Calculated properties

With HSE06@PBE, we obtain for LaYAl2O6 in R32 (ε_biax = +1% in the (0001) plane) a calculated bandgap of 6.70 eV. Calculations on Pb4SSe3 in Pmm2 with vdW-DF-cx (remark: doubtful) yield a formation energy per atom of -0.66 eV/atom. Calculations on GaAlN2 in R3m with GGA-PBE yield a unit cell dimension a of 3.164 angstrom, a lattice constant c of 15.50 angstrom, a mass density of 4.622 g/cm3 and a mean nearest-neighbour (NN) spacing of 1.918 angstrom. Calculations on tetragonal Ru2Ge3 with GGA-PBE (remark: doubtful: it includes the strain energy of another functional's geometry) yield a formation energy per atom of -0.34 eV/atom. With DFT-LDA, we obtain for K3MoF6 (potassium hexafluoromolybdate(III)) in Fm-3m a largest local magnetic moment (spin contribution) of 2.357 μ_B. Calculations on Ba2AlTaO6 (barium aluminum tantalate) in P4/mmm (ε_biax = -1% in the (001) plane) with RPBE yield a calculated lowest direct bandgap of 1.430 eV. Calculations on α-BiBO in C2 (ε_biax = +2.25% in the (100) plane) with GGA-PBE yield a volume per atom of 12.8 Å³/atom. In experiments on unstrained BiB3O6 (C2), the volume is 11.13 Å³/atom (diffraction). With GGA-PBEsol, we obtain for Mn2PtPd in Pmmm (+1.2% [100] uniaxial strain) a calculated bandgap of 0.00 eV.